{"compound": "KNi2Se2", "space_group": "I4/mmm", "system": "at 4 GPa", "expt.": "KNi2Se2 (I4/mmm) at ambient pressure: band gap 0 eV (metallic, no gap)", "method": "HISS", "remark": "doubtful: it relaxed to a cell whose proportions differ from the given one's by over 8%", "calculated E_gap [eV]": 0.00}
{"compound": "GaAl5N4P2", "space_group": "P3m1", "system": "at 4.5 GPa", "method": "DFT (r2SCAN)", "wavenumber of the lowest-lying optical phonon at the Brillouin zone centre (negative if imaginary) [cm-1]": 63.71}
{"compound": "SnPb3STeSe2", "space_group": "No. 25", "method": "HISS", "calculated E_gap [eV]": 0.44}
{"compound": "Rb2PbI4", "space_group": "No. 12", "method": "DFT (r2SCAN)", "conduction-band effective mass [m_0]": 0.54}
{"compound": "TeS2", "space_group": "No. 166", "system": "(0001) biaxial strain, ε = -2%", "method": "HSE06+D3", "relative change in the (0001) interplanar spacing [%]": 1.151}
{"compound": "InGa2NAs2", "space_group": "Imm2", "method": "mBEEF", "remark": "doubtful: it includes the strain energy of another functional's geometry", "ΔHf [eV/atom]": -0.15}
{"compound": "Lu4SnC2Sb", "space_group": "No. 187", "method": "DFT (r2SCAN)", "wavenumber of the lowest-lying optical phonon at the Brillouin zone centre (negative if imaginary) [cm-1]": 41.82}
{"compound": "Si5Ge", "space_group": "No. 4", "method": "TASK", "calculated E_gap [eV]": 1.57}
{"compound": "FeC2", "space_group": "Pnnm", "system": "on the lattice of FeN2", "method": "v2-sregTM", "near-Fermi-level density of states (DOS, window half-width ≈ 0.4 eV) [states/eV per atom]": 0.553, "spin polarization ratio near the Fermi energy [%]": -41.16, "highest spin moment of any atom [μ_B]": 0.814}
{"compound": "ZrCrN", "space_group": "No. 129", "method": "MACE-MPA-0 (machine-learned potential)", "remark": "without LO-TO splitting", "highest optical phonon frequency at Γ [cm-1]": 481}
{"compound": "Ga2Al2P3Sb", "space_group": "C2", "system": "at 3 GPa", "method": "hybrid DFT (HSE06)", "d_max from Sb to its first coordination shell [Å]": 2.578, "volume strain εV [%]": -3.484}
{"compound": "TaPt2Ni", "space_group": "No. 139", "method": "SevenNet-l3i5 (machine-learned potential)", "wavenumber of the lowest-lying optical phonon at the Brillouin zone centre (negative if imaginary) [cm-1]": 86.06}
{"compound": "Ag4Si", "space_group": "No. 121", "method": "hybrid DFT (HSE06)", "calculated E_gap [eV]": 0.00}
{"compound": "cubic InP", "space_group": "No. 216", "system": "uniaxial ε_[110] = +2.4%, ε⊥ = 0", "expt.": "unstrained InP (F-43m): band gap 1.35 eV (300 K)", "method": "DFT (r2SCAN)", "calculated E_gap [eV]": 0.83}
{"compound": "CdZn2S3", "space_group": "No. 9", "system": "under 2 GPa", "method": "DFT (r2SCAN)", "remark": "without LO-TO splitting", "highest optical phonon frequency at Γ [cm-1]": 342}
{"compound": "TaZn3", "space_group": "No. 221", "method": "r2SCAN+rVV10", "near-Fermi-level density of states (DOS, window half-width ≈ 0.2 eV) [states/eV per atom]": 0.295, "average Fermi velocity [10⁵ m/s]": 6.238}
{"compound": "Sn3GeS2Se6", "space_group": "P3m1", "system": "-1.6% biaxial strain in the (0001) plane", "method": "MACE-MPA-0+D3(BJ) (machine-learned potential)", "strain-induced change in total energy [meV per atom]": 5.149, "mean in-plane normal stress in the tension-positive convention [GPa]": -2.240}
{"compound": "NaCaScF6", "space_group": "P3", "method": "SevenNet-0 (machine-learned potential)", "wavenumber of the lowest-lying optical phonon at the Brillouin zone centre (negative if imaginary) [cm-1]": 63.59}
{"compound": "orthorhombic Sb2Se3", "system": "ε_[001] = +1%, uniaxial", "expt.": "unstrained Sb2Se3 (orthorhombic, Pnma): band gap 1.2 eV (0 K, approximate)", "method": "B3PW91", "calculated E_gap [eV]": 1.99}
{"compound": "WC-type ZrTe", "system": "ε_[11-20] = +1.5%, uniaxial", "expt.": "unstrained ZrTe (P-6m2): a = 3.764, c = 3.86 Å (295 K, powder X-ray diffraction)", "method": "DFT (r2SCAN)", "cell parameter a [Å]": 3.808, "c-axis length [Å]": 3.851, "crystal density [g/cm³]": 7.442, "average nearest-neighbor distance [Å]": 2.925, "shortest bond length from Zr to its first coordination sphere [Å]": 2.925, "d_max from Zr to its first coordination shell [Å]": 2.934}
{"compound": "YGa2AlN4", "space_group": "No. 6", "method": "DFT (PBEsol)", "bulk modulus K [GPa]": 160}
{"compound": "SnIn4Te7", "space_group": "P-3m1", "method": "rVV10", "wavenumber of the lowest-lying optical phonon at the Brillouin zone centre (negative if imaginary) [cm-1]": -25.54}
{"compound": "SrLiSb", "space_group": "No. 187", "method": "optB88-vdW", "conduction-band effective mass [m_0]": 0.55}
{"compound": "Mg2SiGeAs4", "space_group": "I-4", "method": "DFT (r2SCAN)", "average volume per atom [Å^3/atom]": 24.0}
{"compound": "Cu2CdGeSeSTe2", "space_group": "No. 8", "method": "HSEsol", "calculated direct gap Eg,dir [eV]": 0.597}
{"compound": "SnGe7Si4", "space_group": "No. 1", "system": "(001) biaxial strain, ε = -0.8%", "method": "DFT (PBEsol)", "remark": "without LO-TO splitting", "highest optical phonon frequency at Γ [cm-1]": 467}
{"compound": "ordered Ba0.8Sr0.2Te", "space_group": "No. 139", "method": "vdW-DF2", "ΔHf [eV/atom]": -1.91}
{"compound": "HfS2", "space_group": "No. 12", "method": "HSE12", "calculated direct gap Eg,dir [eV]": 2.285}
{"compound": "Ta3Ag", "space_group": "No. 65", "method": "revTPSS", "average volume per atom [Å^3/atom]": 17.4}
{"compound": "ordered Cd0.2Hg0.8Te", "space_group": "No. 160", "method": "DFT (PBEsol)", "elastic stiffness constant C44 [GPa]": 12.13, "Voigt-Reuss-Hill Poisson ratio ν_VRH": 0.350, "aggregate compressional wave velocity VP [km s⁻¹]": 2.843, "shear sound speed (polycrystalline) [km s⁻¹]": 1.367, "Debye temperature from elastic constants [K]": 140.7}
{"compound": "ordered AlAs0.2Sb0.8", "space_group": "No. 160", "system": "ε_[1-100] = +2%, uniaxial", "method": "hybrid DFT (HSE06)", "wavenumber of the lowest-lying optical phonon at the Brillouin zone centre (negative if imaginary) [cm-1]": 40.90}
{"compound": "Zr2CN4", "space_group": "No. 164", "method": "BEEF-vdW", "hole eff. mass (directional harmonic avg.) [m_0]": 1.967}